{"compound": "Fe2O2(CO3)", "space_group": "Cmm2, #35", "method": "GGA-PBE", "largest atomic moment [μB]": 3.12, "magnetisation [T]": 0.00, "lead of parallel spins over the best other order [meV per magnetic atom]": -666}
{"compound": "CaNiF6", "space_group": "R-3, #148", "method": "r²SCAN", "volume [Å³/atom]": 13}
{"compound": "CaMnPb", "space_group": "P4/nmm, #129", "method": "r²SCAN", "density [g/cm³]": 6.44, "energy above competing phases [meV/atom]": 6, "cohesive energy [eV/atom]": 3.14}
{"compound": "TaMnGe", "space_group": "P-62m", "method": "r²SCAN", "density [g/cm³]": 11.42, "energy above competing phases [meV/atom]": -36, "cohesive energy [eV/atom]": 5.36, "states at Fermi level [per eV per atom]": 0.54}
{"compound": "SrZn(CN2)2", "space_group": "I-42d, #122", "method": "G0W0 with the Bethe-Salpeter equation (from r2SCAN)", "remark": "estimated for the indirect exciton, with the direct one at 5.40 eV", "calculated optical gap by G0W0 and the Bethe-Salpeter equation [eV]": 5.06}
{"compound": "Rb4Cr3Cl10", "space_group": "P-1, #2", "method": "r2SCAN+U+rVV10", "volume [Å³/atom]": 27}
{"compound": "Pd4InSb12", "space_group": "Im-3", "method": "r²SCAN", "bulk modulus [GPa]": 77}
{"compound": "ringwoodite (dimagnesium silicate)", "method": "r²SCAN", "net moment [μB/atom]": 0.0}
{"compound": "cobaltous chloride", "space_group": "R-3m, #166", "experimental value": "optical gap 3.35 eV (single crystal, charge-transfer absorption edge)", "method": "GGA-PBE", "calculated least direct gap [eV]": 0.41}
{"compound": "CoCr2O7", "space_group": "R-3c, #167", "method": "r2SCAN+U", "remark": "the magnetic order is undecided", "net moment [μB/atom]": 0.0}
{"compound": "RbGdO2", "space_group": "R-3m, #166", "method": "GGA-PBE", "calculated least direct gap [eV]": 3.36}
{"compound": "chalcopyrite copper aluminium disulphide", "experimental value": "density 3.47 g/cm³ (chalcopyrite)", "method": "r²SCAN", "density [g/cm³]": 3.50, "energy above competing phases [meV/atom]": -62, "cohesive energy [eV/atom]": 4.32}